DFT results

Q: What does DFT-PBEsol give for trimanganese silicide [Fm3̄m] (-3.6% uniaxial strain along [001]) (remark: doubtful)?
A: The min. optical phonon freq. at Γ (imag. as negative) is 225.2 1/cm.

Task: estimate the HSE06+BSE result for SrHOCl [P63mc].
Answer: ground-state direct-exciton binding energy 0.809 eV, excitation energy of the lowest-lying bright excitonic state 5.799 eV and refractive index n at 589 nm with electron-hole interaction 1.772

Q: What does DFT-PBEsol give for Hg₂BeMgS₄ [I4̄2m]?
A: The calculated Eg is 1.1 eV.

Q: What does MEAM (force field) give for platinum [Cmcm] (remark: doubtful)?
A: The cell volume per atom is 15 Å³ per atom.
Measurements on Pt (Fm-3m) find a volume of 15.09 Å³/atom (diffraction).

Q: What does r2SCAN+rVV10 give for PbCd3Se3Te [Pmm2] (-3% biaxial strain in the (010) plane)?
A: The elastic strain energy is 7.160 meV atom⁻¹ and the direction-averaged in-plane stress σip (positive for tension) is -1.103 GPa.

Task: estimate the rev-vdW-DF2 result for AlB2-type HfB2 [P6/mmm] (-3% uniaxial strain along [11-20]) (remark: without LO-TO splitting).
Answer: highest phonon wavenumber at q = 0 (without LO–TO splitting) 892 1/cm

Task: estimate the MGGAC result for MgPbSrO₂ICl [Cm].
Answer: effective mass of electrons 0.66 m_e

Task: estimate the mBJ result for Cd₃ZnS₂Te₂ [Fmm2].
Answer: hole conductivity effective mass (directional harmonic mean) 0.408 m_e

Q: What does DFT-HSE06 give for La2AsTe [P4/mmm]?
A: The min. optical phonon freq. at Γ (imag. as negative) is 63.56 1/cm.

Task: estimate the DFT (LDA) result for Zn₂PdY₃ [P4/mmm].
Answer: calculated Eg 0.0 eV

Task: estimate the MACE-MPA-0 (machine-learned potential) result for Ni₃CoLa₄Ca₂ [Cm].
Answer: cell volume per atom 26 Å³ per atom

Task: estimate the DFT-HSE06 result for Al₄GaAsSb₄ [R3m].
Answer: cell volume per atom 28 Å³ per atom

Task: estimate the PET-OMat-S (machine-learned potential) result for Zn₃MnO₄ [P4̄3m].
Answer: bulk elastic modulus 120 GPa

Q: What does DFT-r2SCAN give for PdBaSe₂O₆ [C2/c]?
A: The cell volume per atom is 17 Å³ per atom.

Q: What does PET-OMAD-S (machine-learned potential) give for Cd4ZnS5 [I-4m2]?
A: The bulk elastic modulus is 63 GPa.

Q: What does DFT-PBEsol give for Li2PdH4 [I4/mmm]?
A: The elastic stiffness constant C13 is 8.11 GPa, the elastic stiffness constant C33 is 68.49 GPa, the elastic stiffness constant C44 is 4.72 GPa and the Voigt-Reuss-Hill Poisson ratio ν_VRH is 0.319.

Q: What does DFT-HSE06 give for Ge2ZrTiO8 [Imm2]?
A: The calculated lowest direct band-gap energy E_dir is 3.435 eV.

Task: estimate the v2-sregTM result for half-Heusler TiIrSb [F-43m] (+1.2% uniaxial strain along [110]).
Answer: calculated lowest direct band-gap energy E_dir 1.739 eV
Experimentally, unstrained TiIrSb (F-43m) has a smallest direct gap of 2.4 eV (powder, diffuse reflectance).

Q: What does DFT-PBEsol give for ordered Mg₀.₅Cd₀.₅O [R3m]?
A: The cell volume per atom is 14 Å³ per atom.

Task: estimate the rVV10 result for WMoS3Se [Cm].
Answer: cell volume per atom 19 Å³ per atom

Task: estimate the DFT-PBEsol result for GaCoCuSc [F4̄3m] (on the lattice of ScIrCoGa).
Answer: magnetization M 0.0 Bohr magnetons per atom

Q: What does PET-MAD-S 1.6 (machine-learned potential) give for PdKCsH₂ [I4mm]?
A: The cell volume per atom is 24 Å³ per atom.

Q: What does DFT-HSE06 give for Al₇Ir [Cmmm]?
A: The cell volume per atom is 15 Å³ per atom.

Task: estimate the WC result for Au₄V [C2/m].
Answer: electronic DOS in a window of about ±0.4 eV centered on the Fermi energy 0.753 states/eV per atom and largest on-site spin moment 2.007 μ_B
Experimentally, Au4V (I4/m) has an ordered moment of 1 μB (for V, pulsed-field magnetization).

Q: What does DFT-HSE06 give for LiZn2GaSe4 [I-42m]?
A: The formation energy from the elements is -1.0 eV atom⁻¹.

Task: estimate the PET-MAD-S 1.6 (machine-learned potential) result for TiAl2 [Cmmm] (-2% biaxial strain in the (100) plane).
Answer: cell volume per atom 15 Å³ per atom
Experimentally, unstrained TiAl2 (Cmmm) has a volume of 16.09 Å³/atom (diffraction).

Q: What does DFT-PBEsol give for InFe₈ [I4/mmm]?
A: The magnetization M is 2.0 Bohr magnetons per atom.

Task: estimate the DFT-HSE06 result for hexagonal Gd2O3 [P-3m1] (+2.25% shear strain between [1-100] and [0001]) (remark: doubtful: the k-points may have missed a band edge, or a crossing of bands).
Answer: calculated Eg 5.5 eV
When unstrained Gd2O3 (Ia-3) is measured, the band gap is 5.2 eV.

Q: What does non-SCC DFTB+LJ (tight binding) give for boron nitride [Fmm2] (at 1 GPa)?
A: The calculated Eg is 3.7 eV.
Experimentally, BN (phase not stated) at ambient pressure has a band gap of 6.4 eV (300 K, indirect).

Q: What does r2SCAN+rVV10 give for CoAl2 [P-62m]?
A: The electronic DOS in a window of about ±0.2 eV centered on the Fermi energy is 0.324 states/eV per atom.

Q: What does DFT-r2SCAN give for Al₃Ba₃Ge₂SbO₁₄ [P321]?
A: The density is 5.006 g/cm³, the mean nearest-neighbour distance is 1.886 Å, the unit cell dimension a is 8.567 Å, the c-axis lattice parameter is 5.135 Å and the average of the 4 shortest interatomic distances from the Al site is 1.780 Å.

Q: What does DFT-PBEsol give for SnPdLa [P6₃/mmc] (remark: without LO-TO splitting)?
A: The highest phonon wavenumber at q = 0 (without LO–TO splitting) is 177 1/cm.